DFT (PBE) gives SnGe3O8 (C2/m) (-1% biaxial strain in the (001) plane) a strain-induced change in total energy of 2.259 meV atom⁻¹ and an average in-plane normal stress (+ tensile, − compressive) of -3.234 GPa.

SCAN gives tetragonal Ta₂O₅ (I4/mmm) (at 6 gigapascals) an atomic volume of 18 Å3/atom. Experiment gives Ta2O5 (Pmmm) at ambient pressure a volume of 12.73 Å³/atom (diffraction).

SevenNet-l3i5+D3(BJ) (machine-learned potential) gives orthorhombic ordered SrHf₀.₅Ti₀.₅O₃ (Pmm2) (ε_[010] = +1%, uniaxial) an atomic volume of 13 Å3/atom.

DFT (r2SCAN) gives fluorite-type MgF₂ an E_f of -3.7 eV atom⁻¹. Experimentally, MgF2 (sellaite, P42/mnm) has a formation enthalpy of -1124.2 kJ/mol (298.15 K).

DFT (PBEsol) predicts that SnGe (F-43m) (remark: doubtful) has an average DOS within approximately ±0.2 eV of the Fermi level of 0.048 states/eV per atom.

HSE06@PBE predicts that tetragonal WSnO₅ (I4mm) has a calculated E_gap of 4.0 eV.

HSE03 gives tetragonal ordered AlAs₀.₅Sb₀.₅ (P4̄m2) a calculated E_gap of 1.2 eV.

DFT (PBE) predicts that cubic TlCsF₃ (Fm3̄m) ((110) biaxial strain, ε = +0.8%) has an atomic volume of 23 Å3/atom.

PBE+D3(BJ) gives hexagonal VMoS₂Te₂ (P6̄m2) an average DOS within approximately ±0.2 eV of the Fermi level of 0.420 states/eV per atom, a spin polarization P close to the Fermi level of -32.84 % and a highest spin magnetic moment among all atomic sites of 0.656 μ_B.

PET-OMat-S (machine-learned potential) gives tetragonal MoCdSr₂S₆ (I4/m) a single-crystal elastic constant C44 of 15.52 GPa, a Poisson's ratio νH in the Hill approximation of 0.359, a polycrystalline P-wave velocity of 4.433 km/s, a speed of sound (shear waves, polycrystal) of 2.076 km/s and a θD^el of 245.2 K.

DFT (PBE) predicts that AlB2-type HfB₂ has a bulk modulus B of 253 GPa. As measured, it has a bulk modulus of 282 GPa (powder, radial X-ray diffraction under pressure).

SCAN gives tetragonal TaWGe₂Si₂ (P4mm) an average DOS within approximately ±0.2 eV of the Fermi level of 0.225 states/eV per atom.

DFT (PBE) gives cubic AlNi₃ (Fm3̄m) (remark: doubtful) an average DOS within approximately ±0.2 eV of the Fermi level of 0.752 states/eV per atom.

BLYP predicts that cubic SbRb₃ has a calculated E_gap of 0.2 eV. Experiment gives it a band gap of 1.0 eV (cubic, Li3Bi type, p-type).

DFT (PBEsol) predicts that CrMoN2 (P63/mmc) (+3.6% biaxial strain in the (0001) plane, other dimensions held) has an average DOS within approximately ±0.2 eV of the Fermi level of 0.687 states/eV per atom, a strain-induced change in total energy of 54.14 meV atom⁻¹ and an average in-plane normal stress (+ tensile, − compressive) of 25.28 GPa.

PET-MAD-S 1.6+D3(BJ) (machine-learned potential) predicts that KGaF4 (I-4m2) has a bulk modulus B of 31 GPa.

rVV10 predicts that trigonal Sn₃ZrS₈ (P3̄m1) has an E_f of -0.8 eV atom⁻¹.

HSE06@PBE predicts that CsTaS3 (P63mc) (-2% biaxial strain in the (0001) plane) has a calculated E_gap of 1.3 eV.

DFT (PBEsol) predicts that orthorhombic Hf₃N₂O₃ (Cmcm) (ε_[001] = +0.75%, uniaxial) has a calculated Eg (direct) of 3.474 eV.

PET-MAD-S 1.6 (machine-learned potential) predicts that CsI (Fm-3m) has an atomic volume of 59 Å3/atom. In the lab, CsI (Pm-3m) shows a volume of 47.62 Å³/atom (diffraction).

DFT (PBEsol) predicts that TiSn2HfO8 (P-1) has a bulk modulus B of 208 GPa.

DFT (PBEsol) predicts that cubic ordered Ga₀.₂₅Al₀.₇₅N (P4̄3m) (at 4 gigapascals) has an εs of 9.

DFT (PBE) predicts that antifluorite Rb2S (Fm-3m) has a calculated Eg (direct) of 2.304 eV.

DFT (r2SCAN) predicts that cubic LaB₆ (Pm3̄m) (ε_[001] = +0.75%, uniaxial) has a density of 4.694 g cm⁻³, an average distance from each atom to its closest neighbor of 1.863 Å, a shortest center-to-vertex distance in the La coordination polyhedron of 3.052 Å, a longest La bond length in the first coordination shell of 3.061 Å and a mean strain normal to the load axis of -0.033 %. Experiment gives unstrained LaB6 (cubic, Pm-3m) a density of 4.76 g/cm³ (298 K).